Computed values

According to GW (G₀W₀@PBE), lanthanum yttrium oxide (P$\bar{3}$m1) has a computed band gap of 5.8 eV.
At the HSE06@PBE level, ordered In$_{0.5}$Al$_{0.5}$Sb (R3m) shows a computed band gap of 0.8 eV.
At the HSE06 level, Ga$_{4}$TeSe$_{2}$S (P3m1) (ε$_{biax}$ = -3% in the (0001) plane) shows a computed band gap of 1.0 eV.
According to PBE+D3(BJ), SnTiSe$_{2}$Te$_{2}$ (Pm) has a computed band gap of 0.0 eV.
At the PBE0 level, KMgBi (P4/nmm) shows a computed band gap of 1.6 eV. As measured, it has a band gap of 0.02 eV (single crystal, 5.2 K, scanning tunnelling spectroscopy).
According to HSE06, Ti2N2O (I4/mmm) has a computed band gap of 1.7 eV.
According to PBEsol, B2 cobalt aluminide (Pm$\bar{3}$m) (at the lattice parameters of CoGa) has a computed band gap of 0.0 eV. Experimentally, unstrained CoAl (Pm-3m) has a band gap of 0 eV (metallic, no gap).
According to r²SCAN, LiTaS3 (R3c) has a computed band gap of 1.2 eV.
According to HSE06, ordered AlAs$_{0.5}$P$_{0.5}$ (P$\bar{4}$m2) (ε = -1.5% along [110], all other strain components zero) has a computed band gap of 2.0 eV.
According to HSE06@PBE, rock-salt barium selenide (Fm$\bar{3}$m) ((001) plane strained biaxially by +1.5%, remaining dimensions unchanged) has a computed band gap of 2.7 eV. In the lab, unstrained BaSe (Fm-3m) shows a band gap of 3.6 eV.
According to GLLB-SC, silver plumbite (C2/c) (ε$_{biax}$ = -3% in the (001) plane) has a computed band gap of 2.8 eV.
According to HSE06@PBE, ordered Sn$_{0.5}$Si$_{0.5}$O$_{2}$ (C2) has a computed band gap of 4.7 eV.